Calculations on NiSO4·H2O in C2/c with vdW-DF3-opt2 yield a unit-cell edge length a of 6.751 Å, a lattice parameter b of 7.652 Å, a unit cell dimension c of 7.382 Å and a lattice angle β of 117.26 degrees. When it is measured, a = 6.829, b = 7.605, c = 7.463 Å (monoclinic kieserite type (alpha), single crystal, 293 K, C2/c setting, single-crystal XRD, on the paper's own axes).

With RPBE, we obtain for InYO$_{3}$ in No. 185 a unit-cell edge length a of 6.402 Å and a unit cell dimension c of 12.461 Å. In experiments on it, a = 6.26, c = 12.249 Å (diffraction).

Calculations on Zn$_{2}$P$_{2}$S$_{6}$ in No. 12 with MS2 yield a unit-cell edge length a of 5.952 Å, a lattice parameter b of 10.314 Å, a unit cell dimension c of 7.148 Å and a lattice angle β of 106.01 degrees. As measured, it has a = 5.958, b = 10.325, c = 6.765 Å (monoclinic layered, single crystal, single-crystal XRD, on the paper's own axes).

With r2SCAN-L, we obtain for Ga$_{3}$SmK$_{3}$B$_{12}$S$_{12}$I in No. 182 a unit-cell edge length a of 12.905 Å and a unit cell dimension c of 9.314 Å. Measurements on it find a = 12.921, c = 9.318 Å (293 K, diffraction).

Calculations on hexagonal close-packed Zn with PBE yield a unit-cell edge length a of 2.650 Å and a unit cell dimension c of 5.005 Å. As measured, it has a = 2.66, c = 4.94 Å (hexagonal).

Calculations on 1T-VSe$_{2}$ in No. 164 with revPBE+D3 yield a unit-cell edge length a of 3.275 Å and a unit cell dimension c of 5.777 Å. Experiment gives VSe2 (P-3m1) a = 3.352, c = 6.104 Å (octahedral, metal-rich sample).

Calculations on C15 Rh$_{2}$Lu with LAK yield a unit-cell edge length a of 7.530 Å. Experiment gives it a = 7.416 Å (diffraction).

With r²SCAN, we obtain for 2H-SnS2 in P-3m1 a unit-cell edge length a of 3.673 Å and a unit cell dimension c of 6.275 Å. As measured, SnS2 (P-3m1) has a = 3.652, c = 5.902 Å (hexagonal, single crystal, halogen-free vapor transport, 5% excess sulfur, X-ray diffraction).

With rev-vdW-DF2, we obtain for InYBa$_{2}$Te$_{5}$ in No. 36 a unit-cell edge length a of 4.546 Å, a lattice parameter b of 20.179 Å and a unit cell dimension c of 14.113 Å. When it is measured, a = 4.514, b = 20.087, c = 14.093 Å (153 K, X-ray diffraction, on the paper's own axes).

Calculations on trirutile-type Ta$_{2}$NiO$_{6}$ with optB86b-vdW yield a unit-cell edge length a of 4.745 Å and a unit cell dimension c of 9.079 Å. Measurements on Ta2NiO6 (P42/mnm) find a = 4.722, c = 9.15 Å (tri-rutile, powder, diffraction).

Calculations on half-Heusler CoHfSb with vdW-DF2 yield a unit-cell edge length a of 6.213 Å. In the lab, it shows a = 6.038 Å.

Calculations on NaCaB$_{5}$O$_{6}$(OH)$_{6}$·5H$_{2}$O in No. 2 with revPBE+D3 yield a unit-cell edge length a of 6.640 Å, a lattice parameter b of 8.769 Å, a unit cell dimension c of 12.821 Å, an interaxial angle alpha of 105.06 degrees, a lattice angle β of 90.46 degrees and a γ of 108.67 degrees.

With r²SCAN, we obtain for hP12-WB2 in P63/mmc a unit-cell edge length a of 3.010 Å and a unit cell dimension c of 13.971 Å. In experiments on it, a = 2.983, c = 13.879 Å (hexagonal).

With r²SCAN, we obtain for Td-WTe$_{2}$ a unit-cell edge length a of 3.512 Å, a lattice parameter b of 6.304 Å and a unit cell dimension c of 15.097 Å. Measurements on it find a = 6.282, b = 3.496 Å (orthorhombic Td, (literature setting, quoted experimental lattice constant, on the paper's own axes).

With OFR2, we obtain for alpha-P$_{4}$S$_{3}$ in No. 62 a unit-cell edge length a of 10.454 Å, a lattice parameter b of 9.604 Å and a unit cell dimension c of 13.921 Å. In experiments on it, a = 10.456, b = 9.548, c = 13.625 Å (diffraction, on the paper's own axes).

Calculations on Ta$_{4}$Ba$_{5}$O$_{15}$ in No. 164 with PBE yield a unit-cell edge length a of 5.840 Å and a unit cell dimension c of 11.958 Å. Experimentally, Ta4Ba5O15 (P-3m1) has a = 5.79, c = 11.802 Å (powder XRD).

With HSEsol, we obtain for zircon (ZrSiO$_{4}$) a unit-cell edge length a of 6.573 Å and a unit cell dimension c of 5.939 Å. As measured, it has a = 6.59, c = 5.94 Å (zircon).

Calculations on MgBr$_{2}$ in No. 164 with LDA yield a unit-cell edge length a of 3.764 Å and a unit cell dimension c of 6.110 Å. In the lab, it shows a = 3.818, c = 6.202 Å (hexagonal).

Calculations on ZrRb$_{2}$F$_{6}$ in No. 164 with HSE06+D3 yield a unit-cell edge length a of 6.098 Å and a unit cell dimension c of 4.749 Å. As measured, ZrRb2F6 (P-3m1) has a = 6.16, c = 4.82 Å (diffraction).

Calculations on ThCr2Si2-type Pd$_{2}$LaAs$_{2}$ with rev-vdW-DF2 yield a unit-cell edge length a of 4.330 Å and a unit cell dimension c of 10.417 Å.

With BLYP, we obtain for Bi$_{3}$TeO$_{9}$B in No. 173 a unit-cell edge length a of 9.112 Å and a unit cell dimension c of 5.944 Å. In experiments on it, a = 8.751, c = 5.898 Å (293 K, diffraction).

With PBEsol, we obtain for TiOBr in Pmmn a unit-cell edge length a of 3.336 Å, a lattice parameter b of 4.003 Å and a unit cell dimension c of 8.165 Å. In experiments on it, a = 3.487, b = 3.787, c = 8.529 Å (diffraction, on the paper's own axes).

Calculations on NaV2O5 in Pmmn with revPBE yield a unit-cell edge length a of 3.620 Å, a lattice parameter b of 11.454 Å and a unit cell dimension c of 5.311 Å. In the lab, NaV2O5 (Pmmn) shows a = 11.316, b = 3.611, c = 4.797 Å (alpha' high-temperature orthorhombic, 300 K, X-ray diffraction, on the paper's own axes).

Calculations on chalcopyrite AlCuS$_{2}$ with rVV10 yield a unit-cell edge length a of 5.358 Å and a unit cell dimension c of 10.583 Å. As measured, it has a = 5.32, c = 10.43 Å (chalcopyrite, 298 K).